{"formula": "Cu2 O11 Ta4", "sg": "C2/c, no. 15", "case": "temperature: 300", "xc": "Boltzmann equation in the hybrid HSE06", "average lattice thermal conductivity at 300 K (HSE06) [W/(m K)]": 2.63, "HSE06 average phonon linewidth-to-frequency ratio at 300 K [%]": 2.9, "wave-like tunneling fraction of κL at 300 K from the Boltzmann transport equation with HSE06 [%]": 24.56}
{"formula": "ZnCo2O4", "sg": "Fd-3m", "case": "temperature: 300", "xc": "Boltzmann equation in the hybrid HSE06", "average lattice thermal conductivity at 300 K (HSE06) [W/(m K)]": 65.4, "lattice thermal conductivity along the least conductive direction at 300 K (BTE, HSE06) [W/(m K)]": 65.35, "max/min LTC anisotropy at 300 K (DFT-HSE06 + BTE)": 1.00, "mean relative phonon linewidth at 300 K (BTE, HSE06) [%]": 0.31, "wave-like tunneling fraction of κL at 300 K from the Boltzmann transport equation with HSE06 [%]": 1.05}
{"formula": "O6 Rb2 Te1 W1", "sg": "P2₁3, no. 198", "case": "temperature: 300", "xc": "Boltzmann equation in the hybrid HSE06", "average lattice thermal conductivity at 300 K (HSE06) [W/(m K)]": 0.67, "lattice thermal conductivity along the least conductive direction at 300 K (BTE, HSE06) [W/(m K)]": 0.67, "max/min LTC anisotropy at 300 K (DFT-HSE06 + BTE)": 1.00, "mean relative phonon linewidth at 300 K (BTE, HSE06) [%]": 7.74, "wave-like tunneling fraction of κL at 300 K from the Boltzmann transport equation with HSE06 [%]": 62.39}
{"formula": "Cs3 Hf2 O6 Rb1", "sg": "Ama2, no. 40", "case": "temperature: 300", "xc": "Boltzmann equation in the hybrid HSE06", "average lattice thermal conductivity at 300 K (HSE06) [W/(m K)]": 0.88, "lattice thermal conductivity along the least conductive direction at 300 K (BTE, HSE06) [W/(m K)]": 0.50, "max/min LTC anisotropy at 300 K (DFT-HSE06 + BTE)": 3.03, "mean relative phonon linewidth at 300 K (BTE, HSE06) [%]": 5.80, "wave-like tunneling fraction of κL at 300 K from the Boltzmann transport equation with HSE06 [%]": 37.00}
{"formula": "CsSc2SbO6", "sg": "R-3", "case": "temperature: 300", "xc": "Boltzmann equation in the hybrid HSE06", "average lattice thermal conductivity at 300 K (HSE06) [W/(m K)]": 4.64, "lattice thermal conductivity along the least conductive direction at 300 K (BTE, HSE06) [W/(m K)]": 1.15, "max/min LTC anisotropy at 300 K (DFT-HSE06 + BTE)": 5.57, "mean relative phonon linewidth at 300 K (BTE, HSE06) [%]": 1.80, "wave-like tunneling fraction of κL at 300 K from the Boltzmann transport equation with HSE06 [%]": 4.00}
{"formula": "C2 K1 N4 Sc1", "sg": "Pbcn, no. 60", "case": "temperature: 300", "xc": "Boltzmann equation in the hybrid HSE06", "average lattice thermal conductivity at 300 K (HSE06) [W/(m K)]": 2.5, "lattice thermal conductivity along the least conductive direction at 300 K (BTE, HSE06) [W/(m K)]": 1.89, "max/min LTC anisotropy at 300 K (DFT-HSE06 + BTE)": 1.51, "mean relative phonon linewidth at 300 K (BTE, HSE06) [%]": 3.31, "wave-like tunneling fraction of κL at 300 K from the Boltzmann transport equation with HSE06 [%]": 23.53}
{"formula": "Cr3 Mg16 S19", "sg": "R3, no. 146", "case": "temperature: 300", "xc": "Boltzmann equation in the hybrid HSE06", "remark": "without scattering by spins", "average lattice thermal conductivity at 300 K (HSE06) [W/(m K)]": 4.42, "lattice thermal conductivity along the least conductive direction at 300 K (BTE, HSE06) [W/(m K)]": 4.39, "max/min LTC anisotropy at 300 K (DFT-HSE06 + BTE)": 1.02}
{"formula": "Al4 Ge3 Os8 Si6", "sg": "C2/c, no. 15", "case": "temperature: 300", "xc": "Boltzmann equation in the hybrid HSE06", "average lattice thermal conductivity at 300 K (HSE06) [W/(m K)]": 2.15, "lattice thermal conductivity along the least conductive direction at 300 K (BTE, HSE06) [W/(m K)]": 1.79, "max/min LTC anisotropy at 300 K (DFT-HSE06 + BTE)": 1.41, "HSE06 average phonon linewidth-to-frequency ratio at 300 K [%]": 1.9, "wave-like tunneling fraction of κL at 300 K from the Boltzmann transport equation with HSE06 [%]": 23.22}
{"formula": "Ge1 O4 Sn1", "sg": "I4₁md, no. 109", "case": "temperature: 300", "xc": "Boltzmann equation in the hybrid HSE06", "average lattice thermal conductivity at 300 K (HSE06) [W/(m K)]": 17.6, "lattice thermal conductivity along the least conductive direction at 300 K (BTE, HSE06) [W/(m K)]": 13.98, "max/min LTC anisotropy at 300 K (DFT-HSE06 + BTE)": 1.77, "mean relative phonon linewidth at 300 K (BTE, HSE06) [%]": 1.40, "wave-like tunneling fraction of κL at 300 K from the Boltzmann transport equation with HSE06 [%]": 3.33}
{"formula": "rock-salt NiO", "case": "temperature: 300", "lab value": "thermal conductivity = 45 W/(m K) (298 K)", "xc": "Boltzmann equation in the hybrid HSE06", "remark": "without scattering by spins", "average lattice thermal conductivity at 300 K (HSE06) [W/(m K)]": 40.0, "lattice thermal conductivity along the least conductive direction at 300 K (BTE, HSE06) [W/(m K)]": 40.03, "max/min LTC anisotropy at 300 K (DFT-HSE06 + BTE)": 1.00}
{"formula": "PdGe2O6", "sg": "P42/mnm", "case": "temperature: 300", "xc": "Boltzmann equation in the hybrid HSE06", "average lattice thermal conductivity at 300 K (HSE06) [W/(m K)]": 42.2, "lattice thermal conductivity along the least conductive direction at 300 K (BTE, HSE06) [W/(m K)]": 36.00, "max/min LTC anisotropy at 300 K (DFT-HSE06 + BTE)": 1.52, "mean relative phonon linewidth at 300 K (BTE, HSE06) [%]": 0.67, "wave-like tunneling fraction of κL at 300 K from the Boltzmann transport equation with HSE06 [%]": 1.26}
{"formula": "Mn2 N4 W1 Zn1", "sg": "Pmn2₁, no. 31", "case": "temperature: 300", "xc": "Boltzmann equation in the hybrid HSE06", "remark": "without scattering by spins", "average lattice thermal conductivity at 300 K (HSE06) [W/(m K)]": 25.9, "lattice thermal conductivity along the least conductive direction at 300 K (BTE, HSE06) [W/(m K)]": 19.99, "max/min LTC anisotropy at 300 K (DFT-HSE06 + BTE)": 1.45}
{"formula": "beta-CaB₄O₇", "case": "temperature: 300", "xc": "Boltzmann equation in the hybrid HSE06", "average lattice thermal conductivity at 300 K (HSE06) [W/(m K)]": 8.5, "lattice thermal conductivity along the least conductive direction at 300 K (BTE, HSE06) [W/(m K)]": 5.82, "max/min LTC anisotropy at 300 K (DFT-HSE06 + BTE)": 1.70, "mean relative phonon linewidth at 300 K (BTE, HSE06) [%]": 1.10, "wave-like tunneling fraction of κL at 300 K from the Boltzmann transport equation with HSE06 [%]": 6.00}
{"formula": "4H-GaP", "sg": "P6₃mc, no. 186", "case": "temperature: 300", "lab value": "GaP (F-43m): thermal conductivity = 0.77 W/(cm K), or 77 W/(m K) (300 K, n-type)", "xc": "Boltzmann equation in the hybrid HSE06", "average lattice thermal conductivity at 300 K (HSE06) [W/(m K)]": 96.8, "lattice thermal conductivity along the least conductive direction at 300 K (BTE, HSE06) [W/(m K)]": 85.00, "max/min LTC anisotropy at 300 K (DFT-HSE06 + BTE)": 1.21, "mean relative phonon linewidth at 300 K (BTE, HSE06) [%]": 0.54, "wave-like tunneling fraction of κL at 300 K from the Boltzmann transport equation with HSE06 [%]": 0.11}
{"formula": "2H-LiNbSe2", "sg": "P63/mmc", "case": "temperature: 300", "xc": "Boltzmann equation in the hybrid HSE06", "average lattice thermal conductivity at 300 K (HSE06) [W/(m K)]": 9.3, "lattice thermal conductivity along the least conductive direction at 300 K (BTE, HSE06) [W/(m K)]": 2.51, "max/min LTC anisotropy at 300 K (DFT-HSE06 + BTE)": 5.06, "mean relative phonon linewidth at 300 K (BTE, HSE06) [%]": 2.08, "wave-like tunneling fraction of κL at 300 K from the Boltzmann transport equation with HSE06 [%]": 1.27}
{"formula": "Ni1 O2", "sg": "Fd-3m, no. 227", "case": "temperature: 300", "xc": "Boltzmann equation in the hybrid HSE06", "average lattice thermal conductivity at 300 K (HSE06) [W/(m K)]": 100.4, "lattice thermal conductivity along the least conductive direction at 300 K (BTE, HSE06) [W/(m K)]": 100.43, "max/min LTC anisotropy at 300 K (DFT-HSE06 + BTE)": 1.00, "mean relative phonon linewidth at 300 K (BTE, HSE06) [%]": 0.16, "wave-like tunneling fraction of κL at 300 K from the Boltzmann transport equation with HSE06 [%]": 0.55}
{"formula": "Pb2Sb2O7", "sg": "Ima2", "case": "temperature: 300", "xc": "Boltzmann equation in the hybrid HSE06", "average lattice thermal conductivity at 300 K (HSE06) [W/(m K)]": 1.75, "lattice thermal conductivity along the least conductive direction at 300 K (BTE, HSE06) [W/(m K)]": 1.57, "max/min LTC anisotropy at 300 K (DFT-HSE06 + BTE)": 1.28, "HSE06 average phonon linewidth-to-frequency ratio at 300 K [%]": 3.0, "wave-like tunneling fraction of κL at 300 K from the Boltzmann transport equation with HSE06 [%]": 29.30}
{"formula": "Ga2 Ge1 P4 Zn1", "sg": "I-42m, no. 121", "case": "temperature: 300", "xc": "Boltzmann equation in the hybrid HSE06", "average lattice thermal conductivity at 300 K (HSE06) [W/(m K)]": 56.5, "lattice thermal conductivity along the least conductive direction at 300 K (BTE, HSE06) [W/(m K)]": 56.47, "max/min LTC anisotropy at 300 K (DFT-HSE06 + BTE)": 1.00, "mean relative phonon linewidth at 300 K (BTE, HSE06) [%]": 0.60, "wave-like tunneling fraction of κL at 300 K from the Boltzmann transport equation with HSE06 [%]": 0.00}
{"formula": "O24 Te7 W1", "sg": "R-3, no. 148", "case": "temperature: 300", "xc": "Boltzmann equation in the hybrid HSE06", "average lattice thermal conductivity at 300 K (HSE06) [W/(m K)]": 38.7, "lattice thermal conductivity along the least conductive direction at 300 K (BTE, HSE06) [W/(m K)]": 33.14, "max/min LTC anisotropy at 300 K (DFT-HSE06 + BTE)": 1.50, "mean relative phonon linewidth at 300 K (BTE, HSE06) [%]": 0.80}
{"formula": "wurtzite MgS", "sg": "P6₃mc, no. 186", "case": "temperature: 300", "xc": "Boltzmann equation in the hybrid HSE06", "average lattice thermal conductivity at 300 K (HSE06) [W/(m K)]": 39.3, "lattice thermal conductivity along the least conductive direction at 300 K (BTE, HSE06) [W/(m K)]": 38.68, "max/min LTC anisotropy at 300 K (DFT-HSE06 + BTE)": 1.05, "mean relative phonon linewidth at 300 K (BTE, HSE06) [%]": 0.65, "wave-like tunneling fraction of κL at 300 K from the Boltzmann transport equation with HSE06 [%]": 0.19}
{"formula": "Au1 Fe1 O2", "sg": "R-3m, no. 166", "case": "temperature: 300", "xc": "Boltzmann equation in the hybrid HSE06", "remark": "without scattering by spins, k-mesh untested", "average lattice thermal conductivity at 300 K (HSE06) [W/(m K)]": 20.0, "lattice thermal conductivity along the least conductive direction at 300 K (BTE, HSE06) [W/(m K)]": 14.79, "max/min LTC anisotropy at 300 K (DFT-HSE06 + BTE)": 2.05}
{"formula": "La1 O4 Y1", "sg": "Cm, no. 8", "case": "temperature: 300", "xc": "Boltzmann equation in the hybrid HSE06", "average lattice thermal conductivity at 300 K (HSE06) [W/(m K)]": 7.4, "lattice thermal conductivity along the least conductive direction at 300 K (BTE, HSE06) [W/(m K)]": 5.91, "max/min LTC anisotropy at 300 K (DFT-HSE06 + BTE)": 1.43, "mean relative phonon linewidth at 300 K (BTE, HSE06) [%]": 2.11, "wave-like tunneling fraction of κL at 300 K from the Boltzmann transport equation with HSE06 [%]": 2.64}
{"formula": "O3 Sc2", "sg": "R-3c, no. 167", "case": "temperature: 300", "lab value": "O3 Sc2 (Ia-3): thermal conductivity = 17 W/(m K) (polycrystal, 300 K)", "xc": "Boltzmann equation in the hybrid HSE06", "average lattice thermal conductivity at 300 K (HSE06) [W/(m K)]": 15.8, "lattice thermal conductivity along the least conductive direction at 300 K (BTE, HSE06) [W/(m K)]": 15.81, "max/min LTC anisotropy at 300 K (DFT-HSE06 + BTE)": 1.00, "mean relative phonon linewidth at 300 K (BTE, HSE06) [%]": 1.39, "wave-like tunneling fraction of κL at 300 K from the Boltzmann transport equation with HSE06 [%]": 3.11}
{"formula": "Al1 Co3 O6", "sg": "R3, no. 146", "case": "temperature: 300", "xc": "Boltzmann equation in the hybrid HSE06", "average lattice thermal conductivity at 300 K (HSE06) [W/(m K)]": 67.7, "lattice thermal conductivity along the least conductive direction at 300 K (BTE, HSE06) [W/(m K)]": 64.45, "max/min LTC anisotropy at 300 K (DFT-HSE06 + BTE)": 1.15, "mean relative phonon linewidth at 300 K (BTE, HSE06) [%]": 0.33, "wave-like tunneling fraction of κL at 300 K from the Boltzmann transport equation with HSE06 [%]": 0.21}